{"formula": "trigonal BiMnSbO6", "sg": "P312", "xc": "SCAN", "magnetic moment [μB/atom]": 0.56}
{"formula": "tetragonal CuNiLa2C", "sg": "P4/mmm", "case": "using the La2NiZnC cell parameters", "xc": "r2SCAN+rVV10", "magnetic moment [μB/atom]": 0.00}
{"formula": "ZrMoSe2Te2", "sg": "P2/m", "xc": "r2SCAN+rVV10", "magnetic moment [μB/atom]": 0.25}
{"formula": "orthorhombic Au5Ti", "sg": "Cmmm", "xc": "DFT-r2SCAN", "magnetic moment [μB/atom]": 0.17}
{"formula": "MnAu2", "sg": "I4/mmm", "xc": "DFT-PBEsol", "magnetic moment [μB/atom]": 1.32, "measured": "saturation moment per atom 1.13 μB (tetragonal, in a saturating field, field-induced ferromagnetic state, fields up to 300 kOe, pulsed-field magnetization)"}
{"formula": "monoclinic Pt6Co2FeHf3", "sg": "C2/m", "xc": "r2SCAN+rVV10", "magnetic moment [μB/atom]": 0.34}
{"formula": "tetragonal IrDySi3", "sg": "I4mm", "xc": "PBEsol+U", "magnetic moment [μB/atom]": 1.00}
{"formula": "orthorhombic NiPt2Fe", "sg": "Cmmm", "xc": "optPBE-vdW", "magnetic moment [μB/atom]": 1.17}
{"formula": "Mn2As", "sg": "P4/nmm", "xc": "DFT-PBEsol", "magnetic moment [μB/atom]": 1.62}
{"formula": "tetragonal GaCu3Ti2", "sg": "P4/mmm", "case": "using the Ti2Ru3Ga cell parameters", "xc": "DFT-r2SCAN", "magnetic moment [μB/atom]": 0.26}
{"formula": "hexagonal FeVSb", "sg": "P6_3/mmc", "case": "[1-100] axis strained uniaxially by +3%", "xc": "DFT-r2SCAN", "remark": "doubtful: the cells may be in different spin or electronic states, so their differences needn't come from the stated change", "magnetic moment [μB/atom]": 1.22}
{"formula": "cubic Fe3O4", "xc": "r2SCAN+rVV10", "magnetic moment [μB/atom]": 2.00, "measured": "saturation moment per atom 0.586 μB (approximate)"}
{"formula": "tetragonal PtCoBaP2", "sg": "I-4m2", "xc": "DFT (LDA)", "magnetic moment [μB/atom]": 0.14}
{"formula": "orthorhombic In9Mo2Nb", "sg": "Fmmm", "xc": "TASK", "magnetic moment [μB/atom]": 0.17}
{"formula": "Ti2Co", "sg": "I4/mmm", "case": "at 4 GPa", "xc": "DFT (LDA)", "magnetic moment [μB/atom]": 0.00}
{"formula": "tetragonal GaMn3", "case": "+2% strain along the [001] axis, no transverse cell relaxation", "xc": "WC", "magnetic moment [μB/atom]": 0.46, "measured": "unstrained GaMn3 (tetragonal D0_22, I4/mmm): saturation moment per atom 0.25 μB (approximate value)"}
{"formula": "L12 FePt3", "xc": "TM", "magnetic moment [μB/atom]": 1.11, "measured": "Fe0.25Pt0.75 (alloy, Fm-3m): saturation moment per atom 0.94 μB (4.2 K, magnetization)"}
{"formula": "rhombohedral SnCr2MnO6", "sg": "R3", "xc": "DFT-HSE06", "magnetic moment [μB/atom]": 0.10}
{"formula": "orthorhombic TiSc2Se4", "sg": "Cmmm", "case": "using the Sc2HfSe4 cell parameters", "xc": "DFT-r2SCAN", "magnetic moment [μB/atom]": 0.20}
{"formula": "tetragonal InFeSc", "sg": "I4mm", "xc": "DFT-HSE06", "magnetic moment [μB/atom]": 0.55}
{"formula": "tetragonal Co2YP2", "sg": "I4/mmm", "case": "(100) biaxial strain, ε = -0.8%", "xc": "AM05", "magnetic moment [μB/atom]": 0.25}
{"formula": "L12 CrPt3", "sg": "Pm-3m", "xc": "DFT (LDA)", "magnetic moment [μB/atom]": 0.64, "measured": "net moment 0.63 μB/atom (from the magnetisation, on an annealed alloy)"}
{"formula": "monoclinic Al2PtCo", "sg": "P2_1", "xc": "HSEsol", "magnetic moment [μB/atom]": 0.27}
{"formula": "cubic Co5Zr", "sg": "F-43m", "xc": "DFT-r2SCAN", "magnetic moment [μB/atom]": 1.28}